First-principles data

According to DFT-LDA, YPSe4 (space group P-1) (at 1.5 GPa) has a cell volume per atom of 24 Å3/atom. According to HSE, Ta5Pt (space group Cmmm) has a heat of formation of -0.3 eV per atom. According to MEAM (force field), CSi3 (space group P-6m2, No. 187) (+0.75% biaxial strain in the (0001) plane) (remark: without LO-TO splitting) has a highest optical phonon frequency at Γ of 824 cm-1. According to PET-MAD-S 1.6 (machine-learned potential), InN (space group F-43m) (+2% uniaxial strain along [110]) has a cell volume per atom of 16 Å3/atom. Experimentally, unstrained InN (P63mc) has a volume of 15.39 Å³/atom (diffraction). At the WC level, W2IrNi (space group Pmmm, No. 47) (on the lattice of W2IrPt) shows a DOS near EF (about ±0.2 eV) of 0.800 states/eV per atom and a mean carrier speed at the Fermi energy of 3.449 10⁵ m/s. According to r²SCAN+rVV10, Pt2SSe2Te (space group P3m1, No. 156) (remark: without LO-TO splitting) has a highest optical phonon frequency at Γ of 308 cm-1. At the r²SCAN0 level, ScAs3Se6 (space group R3m) (on the lattice of ScSb3Se6) shows a computed Eg (direct) of 1.857 eV. According to AM05, BaBiO2I (space group I4mm, No. 107) has a lowest ω_opt(Γ) (< 0 if imaginary) of 49.82 cm-1. According to GGA-PBEsol, WAlO4 (space group Cmmm, No. 65) (-1% biaxial strain in the (001) plane) (remark: without LO-TO splitting) has a highest optical phonon frequency at Γ of 891 cm-1. At the LDA+U level, CrCdGaF6 (space group P312, No. 149) (remark: doubtful: it relaxed to a cell whose proportions differ from the given one's by over 8%) shows an electron effective mass of 1.54 m_0. At the DFT-LDA level, In2AsPSe8 (space group P1, No. 1) shows a computed Eg (direct) of 0.536 eV. At the MS-PBEl level, Sc2C3N6 (space group R-3c) shows a cell volume per atom of 14 Å3/atom.